{"compound": "wurtzite ZnS", "system": "-1% uniaxial strain along [11-20]", "method": "GGA-PBEsol", "energy relative to the unstrained cell [meV/atom]": 0.630, "uniaxial stress, positive in tension [GPa]": -0.949}
{"compound": "SnO₂", "system": "free-standing 2D crystal, -1% uniaxial strain in its plane, at right angles to a shortest lattice vector", "method": "HSE", "ionization potential [eV]": 9.66}
{"compound": "In₃AlPSb₃", "space_group": "No. 160", "method": "PBE+D4", "energy of formation [eV per atom]": -0.02}
{"compound": "MgGe₂HfO₅", "space_group": "No. 156", "method": "LDA", "remark": "doubtful: it includes the strain energy of another functional's geometry", "energy of formation [eV per atom]": -2.22}
{"compound": "Cs2PdI6", "space_group": "Fm-3m", "system": "+2% uniaxial strain along [110]", "method": "GGA-PBEsol", "lowest optical phonon at the zone centre (negative if imaginary) [cm⁻¹]": 26.16}
{"compound": "GaAl₂InO₆", "space_group": "No. 146", "system": "+1.5% shear strain between [1-100] and [0001]", "method": "r²SCAN", "energy relative to the unstrained cell [meV/atom]": 0.677, "shear stress [GPa]": 1.489}
{"compound": "PtPdSi₂", "space_group": "No. 31", "system": "-1% biaxial strain in the (010) plane", "method": "PET-OMAD-S (machine-learned potential)", "energy relative to the unstrained cell [meV/atom]": 1.927, "mean in-plane stress, positive in tension [GPa]": -2.306}
{"compound": "Sn₃Si", "space_group": "No. 156", "system": "-2% biaxial strain in the (0001) plane", "method": "HSE03", "remark": "doubtful: the step to a band edge, which was taken from another method's bands, may not hold here", "calculated band gap [eV]": 0.16}
{"compound": "TaReS₃Se", "space_group": "No. 156", "method": "PBE+D3(BJ)", "density [g/cm³]": 8.146, "mean distance to the nearest neighbour [Å]": 2.445, "lattice constant a [Å]": 3.287, "lattice constant c [Å]": 23.63, "mean distance from the Ta site to its 6 nearest neighbours [Å]": 2.488}
{"compound": "Cs₄RhCuC₄", "space_group": "No. 164", "system": "+4.5% biaxial strain in the (11-20) plane, other dimensions held", "method": "vdW-DF", "remark": "doubtful", "mean electron mass [electron masses]": 0.62}
{"compound": "Chevrel-phase LiMo₆Se₈", "space_group": "No. 148", "method": "GGA-PBEsol", "density of states within about 0.4 eV of the Fermi level [states/eV per atom]": 0.547}
{"compound": "Sr₂AuCrO₄", "space_group": "No. 123", "method": "GGA-PBEsol", "remark": "not the ground state", "largest spin moment on one atom [μB]": 3.331}
{"compound": "W₃Mo₅N₈", "space_group": "No. 25", "system": "Pmm2 order with 56% unlike pairs", "method": "r2SCAN+SOC", "remark": "doubtful: it includes the strain energy of another functional's geometry", "energy relative to the Pm order [meV/atom]": 0.063}
{"compound": "Bi₂O₂Se", "space_group": "No. 139", "system": "-4.5% uniaxial strain along [001]", "method": "GGA-PBEsol", "remark": "without LO-TO splitting", "top optical phonon [cm⁻¹]": 430}
{"compound": "Al₃B₅As₈", "space_group": "No. 6", "method": "PBE+D3(BJ)", "volume [Å³ per atom]": 17.1}
{"compound": "CaCrFeO4", "space_group": "Pmmn", "method": "PBE+U", "largest spin moment on one atom [μB]": 4.250}
{"compound": "CsScCl₄", "space_group": "No. 137", "system": "+2% biaxial strain in the (001) plane", "method": "rev-vdW-DF2", "calculated band gap [eV]": 4.59}
{"compound": "Al₄As₃Sb", "space_group": "No. 160", "system": "+3.6% biaxial strain in the (10-10) plane, other dimensions held", "method": "GGA-PBEsol", "energy relative to the unstrained cell [meV/atom]": 29.08, "mean in-plane stress, positive in tension [GPa]": 4.932}
{"compound": "La₂MoN₂O₂", "space_group": "No. 187", "system": "at 2.5 GPa", "method": "GGA-PBE", "volume [Å³ per atom]": 15.1}
{"compound": "PbO", "system": "free-standing 2D crystal", "method": "LDA", "electron affinity [eV]": 2.37}
{"compound": "Hf2ZrTiO8", "space_group": "C222", "system": "+1.5% biaxial strain in the (001) plane", "method": "GGA-PBEsol", "energy relative to the unstrained cell [meV/atom]": 3.397, "mean in-plane stress, positive in tension [GPa]": 2.731}
{"compound": "Li₄Cl₃Br", "space_group": "No. 12", "system": "+3% biaxial strain in the (001) plane", "method": "GGA-PBEsol", "lattice constant a [Å]": 12.44, "lattice constant b [Å]": 3.753, "lattice constant c [Å]": 6.229, "density [g/cm³]": 2.491, "mean distance to the nearest neighbour [Å]": 2.515, "shortest distance from Br to its first shell of neighbours [Å]": 2.611}
{"compound": "TiN", "space_group": "No. 225", "system": "on the lattice of HfN", "method": "GGA-PBEsol", "elastic constant C44 [GPa]": 134.8, "Poisson's ratio (Hill average)": 0.144, "longitudinal speed of sound in a polycrystal [km/s]": 7.426, "transverse speed of sound in a polycrystal [km/s]": 4.787, "elastic Debye temperature [K]": 695.9, "experiment": "unstrained TiN (Fm-3m): Poisson's ratio 0.25, longitudinal speed of sound 9.4 km/s (Brillouin scattering), transverse speed of sound 5.72 km/s (Brillouin scattering), Debye temperature 650 K; unstrained TiN (cubic, Fm-3m): C44 170 GPa"}
{"compound": "ScInN₂", "space_group": "No. 123", "system": "-1% uniaxial strain along [110]", "method": "r²SCAN", "volume [Å³ per atom]": 12.1}
{"compound": "LaRu2Ge2", "space_group": "I4/mmm", "system": "-2% biaxial strain in the (110) plane", "method": "GGA-PBE", "density of states within about 0.2 eV of the Fermi level [states/eV per atom]": 0.456, "energy relative to the unstrained cell [meV/atom]": 11.51, "mean in-plane stress, positive in tension [GPa]": -4.963}
{"compound": "Nb₃WO₈", "space_group": "No. 10", "system": "-3% uniaxial strain along [010]", "method": "GGA-PBE", "remark": "doubtful", "energy relative to the unstrained cell [meV/atom]": 9.730}
{"compound": "cubic Si₃N₄", "system": "+1.6% biaxial strain in the (110) plane, other dimensions held", "method": "GFN1-xTB (tight binding)", "hole mass (harmonic mean over directions) [m_e]": 0.885, "energy relative to the unstrained cell [meV/atom]": 8.597, "mean in-plane stress, positive in tension [GPa]": 9.209}
{"compound": "KCaWNbO₆", "space_group": "No. 216", "method": "PET-OMat-S (machine-learned potential)", "volume [Å³ per atom]": 13.3}
{"compound": "PTaO₄", "space_group": "No. 63", "method": "r2SCAN+D3(BJ)-ATM", "bulk modulus [GPa]": 160}
{"compound": "Sn4S2TeSe", "space_group": "Pm", "method": "LDA", "hole mass (harmonic mean over directions) [m_e]": 0.709}
{"compound": "BaLa3As3S", "space_group": "P-6m2", "method": "GGA-PBEsol", "volume [Å³ per atom]": 33.8}
{"compound": "hexagonal-diamond Ge", "system": "+1% uniaxial strain along [11-20]", "method": "PET-MAD-S 1.6 (machine-learned potential)", "volume [Å³ per atom]": 23.2, "experiment": "unstrained Ge (Fd-3m): volume 22.63 Å³/atom (diffraction)"}